HfSnO4 (R-3m) | MACE-MPA-0 (machine-learned potential) | heat of formation -2.61 eV per atom
WVO4 (Pmma), +0.5% uniaxial strain along [100] | DFT (PBE) | magnetic moment 0.22 μ_B/atom
ordered Cd0.5Zn0.5 (P-6m2) | DFT (PBEsol) | V/N 17.9 Å3/atom
InPtSn (P4/mmm) | WC (remark: doubtful: it includes the strain energy of another functional's geometry) | total energy with respect to the Pmmn-ordered phase 6.934 meV per atom
FeNi6Pt (Fm-3m), +0.75% biaxial strain parallel to (001) | DFT (PBEsol) | V/N 11.3 Å3/atom
GaSbP2 (P-4m2) | DFT (r2SCAN) (remark: doubtful: it includes the strain energy of another functional's geometry) | heat of formation 0.14 eV per atom
Au10BiIn (C2), -1.5% biaxial strain parallel to (100) | PET-OMat-S (machine-learned potential) | E_strained − E_unstrained 2.214 meV per atom | mean biaxial stress (tension positive) -1.282 GPa
ordered MoSe0.5S1.5, isolated sheet, uniaxial strain of -1.2% parallel to the shortest primitive vector | DFT (PBE) | hole conductivity effective mass (directional harmonic mean) 0.616 m_e | E_strained − E_unstrained 1.805 meV per atom | in-plane uniaxial stress (+ tensile, − compressive) -1.496 N/m
La2O2Sc (I4/mmm) | r2SCAN+rVV10 (remark: doubtful: a missing or small moment may come from starting with too little spin, or none) | average DOS within approximately ±0.2 eV of the Fermi level 1.395 states/eV per atom
ordered Sr0.5Ca0.5O (P4/mmm) | LDA (VWN) (remark: doubtful: it includes the strain energy of another functional's geometry) | structural energy difference relative to the P-6m2 form -71.32 meV per atom
GaIn2N4Y (I4/mmm) | DFT (PBE) | heat of formation -0.20 eV per atom
As2FeV (P-3m1) | DFT (LDA) | average DOS within approximately ±0.2 eV of the Fermi level 0.995 states/eV per atom | average vF 1.988 10⁵ m/s | spin polarization P close to the Fermi level -33.02 % | largest local spin magnetic moment μ_spin 1.254 Bohr magnetons
O6Pb2SnTi (P4/mmm) | DFT (PBE) | heat of formation -1.80 eV per atom
IrPtSi2 (Pm), with the lattice vectors of PtNiSi2 | SCAN | theoretical Eg 0.00 eV
Au3Ba2O8Sb3 (R32) | revTPSS | average DOS within approximately ±0.4 eV of the Fermi level 0.372 states/eV per atom
Cl7Ga4 (R-3m) | PET-OMAD-S (machine-learned potential) (remark: without LO-TO splitting) | highest optical phonon frequency at Γ 378 1/cm
As3RbZn4 (P4/mmm) | DFT (r2SCAN) | V/N 22.4 Å3/atom; vs expt.: volume 22.52 Å³/atom (200 K, diffraction)
AgSScTe (Pmm2) | DFT (r2SCAN) (remark: doubtful: the gap is so narrow that the bands may be inverted) | electron band mass 0.49 m_e
F2O5Pb3Tl2 (I4/mmm) | DFT (r2SCAN) (remark: doubtful: it includes the strain energy of another functional's geometry) | heat of formation -1.17 eV per atom
HfO2 (P3121) | HSE06@PBE | theoretical Eg 6.03 eV; vs expt.: HfO2 (monoclinic, P21/c): band gap 5.7 eV
Hf2O6PbSr (P4/mmm) | DFT (PBEsol) (remark: doubtful) | hole conductivity effective mass (directional harmonic mean) 1.504 m_e
MnP-type CrP (Pnma) | DFT (PBEsol) | V/N 11.8 Å3/atom; vs expt.: volume 12.47 Å³/atom (diffraction)
TiPtSe4 (P2/m) | PBE+D3(BJ) | lattice constant a 5.645 Å | b 3.644 Å | c-axis length 6.046 Å | theoretical density 7.465 g cm⁻³ | mean distance to the closest neighbouring atom 2.539 Å | cell angle beta (conventional cell) 91.64 deg
wurtzite InSb (P63mc) | PET-MAD-S 1.6 (machine-learned potential) | heat of formation -0.23 eV per atom; vs expt.: InSb (cubic, F-43m): formation enthalpy -30.5 kJ/mol (298 K)
Hf5N6Zr (P-6m2), under 16 GPa | DFT (r2SCAN) | lattice constant a 3.089 Å | c-axis length 16.01 Å | theoretical density 13.40 g cm⁻³ | mean distance to the closest neighbouring atom 2.223 Å | distance from hafnium to the closest atom in its first coordination shell 2.215 Å | longest Hf bond length in the first coordination shell 2.227 Å
In2AsP (P-4m2) | DFT (r2SCAN) | lowest zone-center optical phonon frequency (negative if imaginary) 60.97 1/cm
ordered AlSe0.75S0.25 (P3m1) | PBE+D3(BJ) | heat of formation -0.71 eV per atom
ordered Na2AuSb0.5As0.5 (Amm2), +1.5% biaxial strain parallel to (100), zero out-of-plane strain | DFT (PBE) (remark: doubtful) | electron band mass 0.13 m_e
ZnWO4, sheet, +1% biaxial strain in its plane | hybrid DFT (HSE06) | IP 8.78 eV
ordered Ge0.25Si0.75O2 (R3m) | DFT (PBE) | heat of formation -2.46 eV per atom
FeMo6Se8 (R-3) | optB88-vdW (remark: doubtful: it includes the strain energy of another functional's geometry) | heat of formation -0.39 eV per atom
hexagonal La2O3 (P-3m1) | HSE06@PBE | theoretical Eg 5.79 eV; vs expt.: band gap 5.5 eV